PBE+U run on K4MnPtF12 (space group R-3m) finished: net spin moment = 0.17 μB per atom
PBE run on EuPbTe2 (space group R-3m), +1.6% uniaxial strain along [0001], other dimensions held finished: mean nearest-neighbour distance = 3.303 Å, shortest Pb–neighbor distance in the first coordination shell = 3.318 Å, maximum first-shell Pb–neighbour separation r_max = 3.318 Å
HSE06@PBE run on Y2GeSiO7 (space group Cm), -0.75% equibiaxial strain in (010) finished: computed minimum direct band gap = 6.195 eV
MACE-MPA-0 (machine-learned potential) run on Ba2AsTaO6 (space group P4/mmm) (remark: without LO-TO splitting) finished: highest phonon wavenumber at q = 0 (without LO–TO splitting) = 650 cm⁻¹
PBEsol run on SmCo2Al3 (space group P6/mmm), +1.5% biaxial (0001) strain at constant perpendicular cell length (remark: doubtful: the cells may be in different spin or electronic states, so their differences needn't come from the stated change) finished: density of states within about 0.2 eV of the Fermi energy = 2.074 states/eV per atom, spin polarisation in the vicinity of the Fermi level = 68.60 %
PET-OMat-S (machine-learned potential) run on In2ScAlN4 (space group Cm) finished: polycrystalline shear modulus in the Voigt-Reuss-Hill approximation = 60.63 GPa, VRH-averaged elastic modulus E = 158.4 GPa, Poisson's ratio νH in the Hill approximation = 0.307, polycrystalline longitudinal sound velocity = 6.458 km s⁻¹, aggregate shear-wave velocity VS = 3.410 km s⁻¹, Debye temperature from elastic constants = 468.3 K
PBEsol run on WMo2S4TeSe, atomically thin sheet finished: cell parameter a = 3.225 Å, length of lattice vector b = 16.62 Å, mean nearest-neighbour distance = 2.435 Å, height difference Δz between the highest and lowest atoms = 3.700 Å, shortest Mo–neighbor distance in the first coordination shell = 2.377 Å, maximum first-shell Mo–neighbour separation r_max = 2.706 Å
PBE run on HZO (HfZrO4) (space group Pc) finished: computed minimum direct band gap = 3.825 eV
SevenNet-0 (machine-learned potential) run on BaSnHf2O6 (space group I-42m) finished: formation energy = -2.96 eV atom⁻¹
PET-OMat-S (machine-learned potential) run on AgCu4Al5 (space group C2/m) finished: lowest zone-center optical phonon frequency (negative if imaginary) = 86.57 cm⁻¹
PBE+SOC run on Si (space group P63/mmc) (remark: doubtful) finished: average band velocity magnitude at EF = 14.13 10⁵ m/s
PET-OMat-S (machine-learned potential) run on HfVN2 (space group P-6m2) finished: average volume per atom = 10.2 Å^3/atom
r2SCAN run on In3NAs2 (space group I-4m2) finished: polycrystalline shear modulus in the Voigt-Reuss-Hill approximation = 31.30 GPa, VRH-averaged elastic modulus E = 82.36 GPa, C11 = 129.2 GPa, C12 = 40.37 GPa, C13 = 60.12 GPa, C33 = 93.10 GPa
Tersoff (force field) run on SiC (space group R3m), at 3 GPa (remark: doubtful: it relaxed to a cell whose proportions differ from the given one's by over 8%) finished: average volume per atom = 10.6 Å^3/atom [experiment: SiC (P3m1) at ambient pressure: volume = 10.35 Å³/atom (diffraction)]
PBEsol run on MgLa2Ni2 (space group P4/mbm) finished: density of states within about 0.2 eV of the Fermi energy = 0.761 states/eV per atom
LDA run on SnSi11 (space group R3), +4.5% equibiaxial strain in (0001) finished: average volume per atom = 22.2 Å^3/atom